DFT results

[rev-vdW-DF2] L12 FePd3 (Pm-3m): lowest optical phonon frequency at Γ (imaginary shown as negative) = 128.7 cm⁻¹
[HSE06] NbBiBa2O6 (C2/m, #12): theoretical electronic band gap = 3.11 eV [measured: NbBiBa2O6 (double perovskite, R-3): band gap 2.8 eV (film, 300 K, UV-vis-NIR absorption)]